DFT results

Compound & Space group & Case & Method & Remark & Volume [A^3/atom] & experiment \\
\hline
tetragonal intermetallic Fe$_{2}$Co$_{4}$MnNi & P4/mmm & 1 + 1 superlattice & MACE-MPA-0 (machine-learned potential) & - & 11 & - \\
LaY2AlO6 & R3 & - & SevenNet-0 (machine-learned potential) & - & 14 & - \\
tetragonal AlInB$_{2}$Sb$_{4}$ & P-4m2 & 1 + 1 superlattice & MACE-MPA-0 (machine-learned potential) & doubtful: it relaxed to a cell whose proportions differ from the given one's by over 8% & 25 & - \\
tetragonal intermetallic CoCu & P4/mmm & 1 + 1 superlattice & EAM (force field) & - & 11 & - \\
fluorite-type barium fluoride & - & - & GGA-PBE & - & 21 & volume = 19.86 Å³/atom (diffraction) \\
trigonal titanium molybdenum tungsten carbide Ti$_{2}$MoWC$_{2}$ & P3m1 & 2 + 2 superlattice & GGA-PBEsol & - & 12 & - \\
tetragonal indium aluminum gallium phosphide In$_{2}$AlGaP$_{4}$ & P-4m2 & 1 + 1 superlattice & PET-OMAD-S (machine-learned potential) & - & 23 & - \\
NbMoTiVSi4 & Pmm2 & 1 + 1 superlattice & GGA-PBEsol & - & 14 & - \\
SiGe & Pmma & 1 + 1 superlattice & GFN1-xTB (tight binding) & - & 23 & - \\
orthorhombic In$_{2}$AlAs$_{2}$Sb & Imm2 & - & GGA-PBE & - & 30 & - \\
tetragonal Ca$_{2}$TeSe & P4/nmm & 2 + 2 superlattice & PET-MAD-S 1.6 (machine-learned potential) & - & 29 & - \\
Zn2SeS & P3m1 & 2 + 2 superlattice & PET-OMAD-S (machine-learned potential) & - & 21 & - \\
orthorhombic titanium hafnium sulfide TiHfS$_{4}$ & Cmmm & - & GGA-PBEsol & - & 20 & - \\
tetragonal intermetallic LiSc & P4/nmm & 2 + 2 superlattice & CHGNet 0.3.0 (machine-learned potential) & - & 22 & - \\
tetragonal Mg$_{2}$TeSe & P4/nmm & 4 + 4 superlattice & SevenNet-l3i5 (machine-learned potential) & - & 24 & - \\
trigonal gadolinium scandate & P-3m1 & 4 + 4 superlattice & MACE-MPA-0 (machine-learned potential) & - & 13 & GdScO3 (Pnma): volume = 12.47 Å³/atom (diffraction) \\
hexagonal intermetallic LaThAg$_{4}$ & P6/mmm & 2 + 2 superlattice & PET-OMat-S (machine-learned potential) & - & 24 & - \\
hexagonal strontium lanthanum germanide SrLaGe$_{4}$ & P6/mmm & 1 + 1 superlattice & DFT-LDA & - & 23 & - \\
monoclinic hafnium zirconium molybdenum nitride HfZr$_{2}$MoN$_{4}$ & Cm & - & optB88-vdW & - & 12 & - \\
TiNiCo2Si2 & P21/c & 2 + 2 superlattice & PET-OMat-S (machine-learned potential) & - & 12 & - \\
cubic lanthanum titanium trioxide & - & - & MACE-MPA-0 (machine-learned potential) & - & 12 & volume = 12.05 Å³/atom (diffraction) \\
orthorhombic intermetallic La$_{3}$Lu & Imm2 & - & MACE-MPA-0 (machine-learned potential) & - & 35 & - \\
orthorhombic Pd$_{2}$GeSi & Pmn2$_{1}$ & - & PET-OMAD-S (machine-learned potential) & - & 15 & - \\
cubic beryllium iron nickel silicide BeFeNiSi & F-43m & - & SevenNet-0 (machine-learned potential) & - & 10 & - \\
PtAu4 & R-3m & - & EAM (force field) & - & 17 & - \\
monoclinic intermetallic CoNiCu$_{2}$ & P2/m & 1 + 1 superlattice & MACE-MPA-0 (machine-learned potential) & - & 11 & - \\
monoclinic Ga$_{3}$AlN$_{2}$SbP & Cm & 1 + 1 superlattice & MACE-MPA-0 (machine-learned potential) & - & 18 & - \\
orthorhombic Pt$_{2}$GeSi & Pmn2$_{1}$ & - & GGA-PBE & - & 16 & - \\
fluorite-type CoSi2 & Fm-3m & - & GFN1-xTB (tight binding) & - & 14 & volume = 12.87 Å³/atom (diffraction) \\
orthorhombic In$_{2}$GaAlAs$_{2}$P$_{2}$ & Pmm2 & 2 + 2 superlattice & GGA-PBE & - & 25 & - \\
tetragonal ZrNbCN & P4/mmm & 1 + 1 superlattice & GGA-PBE & - & 12 & - \\
smithsonite (zinc carbonate) & R-3c & - & GGA-PBEsol & - & 9 & volume = 9.39 Å³/atom (diffraction) \\